Calculated properties

| crystal | symmetry | measured | method | result |
|---|---|---|---|---|
| AuAgSb | P4/nmm | - | MACE-MPA-0 (machine-learned potential) | B0 67 GPa |
| TaTe2 (tantalum(IV) telluride) | P63/mmc | TaTe2 (C2/m): volume 26.32 Å³/atom (diffraction) | optB88-vdW | atomic volume 28.5 Å³/atom |